Task: estimate the MACE-MPA-0 (machine-learned potential) result for ordered In0.875Al0.125P0.875As0.125 in Pm, no. 6.
Answer: volume 26.2 Å³ per atom

Task: estimate the DFT (PBEsol) result for thortveitite-type magnesium pyroarsenate.
Answer: volume 11.9 Å³ per atom
In the lab, it shows a volume of 11.77 Å³/atom (diffraction).

Q: What does DFT (PBEsol) give for ScGaZnO4 in R3m, no. 160?
A: The volume is 11.3 Å³ per atom.

Task: estimate the PBE+U result for NiNaF3 in Pm-3m, no. 221 (remark: doubtful).
Answer: volume 12.2 Å³ per atom
When NiNaF3 (Pnma) is measured, the volume is 11.42 Å³/atom (293 K, diffraction).

Q: What does rev-vdW-DF2 give for ordered Sn0.75Ge0.25O in Cm, no. 8?
A: The volume is 17.2 Å³ per atom.

Task: estimate the DFT (PBE) result for Pb2HfNbO6 in P4/mmm, no. 123 (-2% uniaxial deformation along [100]).
Answer: volume 14.0 Å³ per atom

Task: estimate the DFT-LDA result for AlTaO4 (aluminum tantalate) in P-4m2, no. 115.
Answer: volume 9.5 Å³ per atom
In the lab, AlTaO4 (C2/m) shows a volume of 11.73 Å³/atom (diffraction).

Q: What does DFT (PBE) give for ZrNbN2 in P4/mmm, no. 123?
A: The volume is 11.4 Å³ per atom.

Task: estimate the DFT (PBE) result for RbZn2BO3F2 in R32.
Answer: volume 17.9 Å³ per atom

Q: What does DFT (PBEsol) give for BaCdAsF in P4/nmm?
A: The volume is 22.7 Å³ per atom.

Q: What does PET-MAD-S 1.6+D3(BJ) (machine-learned potential) give for BaZr3O6 in R32, no. 155 (5 GPa)?
A: The volume is 13.2 Å³ per atom.

Q: What does DFT (PBEsol) give for ordered SnS0.5Se0.5 in P4/mmm, no. 123 (+0.8% uniaxial deformation along [100])?
A: The volume is 25.0 Å³ per atom.

Task: estimate the r2SCAN meta-GGA result for IrRh2Sn in I4/mmm, no. 139 (+3.6% uniaxial deformation along [001]).
Answer: volume 15.5 Å³ per atom

Task: estimate the DFT (PBEsol) result for InAl2N3 in Cmc21.
Answer: volume 11.9 Å³ per atom

Task: estimate the vdW-DF-C09 result for HfAuGa in P-6m2, no. 187.
Answer: volume 17.6 Å³ per atom

Task: estimate the PET-OMAD-S (machine-learned potential) result for Li2NbTaSe6 in R-3.
Answer: volume 20.8 Å³ per atom